[GFN1-xTB (tight binding)] SnSi5C6 [P3m1], ε_[0001] = -2%, uniaxial: calculated bandgap energy = 2.0 eV
[HSE06] Cu2GaAlO4 [P-3m1]: calculated bandgap energy = 2.7 eV [expt.: CuAl0.5Ga0.5O2 (alloy, R-3m): band gap 2.84 eV (optical absorption)]
[GLLB-SC] Cd4S3Se [Pm]: calculated bandgap energy = 2.1 eV
[HSE06@PBE] Si3N2O3 [Cmc21]: calculated bandgap energy = 4.7 eV
[PBEsol] ScInN2 [C2/m], +1% isotropic strain within the (001) plane: calculated bandgap energy = 1.8 eV
[PBE+D3(BJ)] W2Mo2SSe7 [P3m1], -0.5% isotropic strain within the (0001) plane: calculated bandgap energy = 0.7 eV
[revTPSS] SnSi2O6 [C2], (001) plane strained biaxially by -2.4%, remaining dimensions unchanged: calculated bandgap energy = 3.4 eV
[HSE06] Ba2SnTiO6 [P4/mmm], at a pressure of 8 GPa: calculated bandgap energy = 4.1 eV
[PBE0] In3P2As [P3m1], -1% isotropic strain within the (0001) plane: calculated bandgap energy = 1.8 eV
[PBE] Ga2SeS, sheet, biaxial strain ε∥ = +2%: calculated bandgap energy = 1.9 eV
[PBE] Pb3ZrTi2O9 [P4mm]: calculated bandgap energy = 1.8 eV
[HSE06@PBE] Ba2BiSbO6 [Fm-3m], (001) plane strained biaxially by +2.4%, remaining dimensions unchanged: calculated bandgap energy = 2.5 eV
[PBE0@PBE] GaSe, sheet, biaxial strain ε∥ = +1.6%: calculated bandgap energy = 3.3 eV
[PBEsol+D3(BJ)] InGaSe2 [P-6m2], +0.8% isotropic strain within the (0001) plane: calculated bandgap energy = 0.4 eV
[r2SCAN] HfZrN2 [P-3m1], ε_[11-20] = +1.5%, uniaxial: calculated bandgap energy = 0.0 eV
[r2SCAN] As, sheet: calculated bandgap energy = 1.1 eV
[GW (G₀W₀@PBE)] WS2 [P63/mmc], ε_[11-20] = +2%, uniaxial: calculated bandgap energy = 1.3 eV [expt.: unstrained WS2 (2H, P63/mmc): band gap 1.35 eV]
[PBEsol] Mn2NCl [P3m1], on the lattice of Co2NCl: calculated bandgap energy = 0.0 eV
[HSEsol] ScAlO3 [R3c]: calculated bandgap energy = 6.6 eV
[LDA] antifluorite Mg2Sn, at a pressure of 6 GPa: calculated bandgap energy = 0.0 eV [expt.: Mg2Sn (antifluorite, Fm-3m) at ambient pressure: band gap 0.21 eV (298 K)]
[HSE06@PBE] NaO [Immm]: calculated bandgap energy = 3.8 eV
[PBE] CoIr2Si6 [P-3m1], +2% uniaxial strain along [1-100], other dimensions held: calculated bandgap energy = 0.0 eV
[LDA] MgCd3O4 [Amm2]: calculated bandgap energy = 0.2 eV
[HSE06] ScGaN2 [Cm]: calculated bandgap energy = 3.3 eV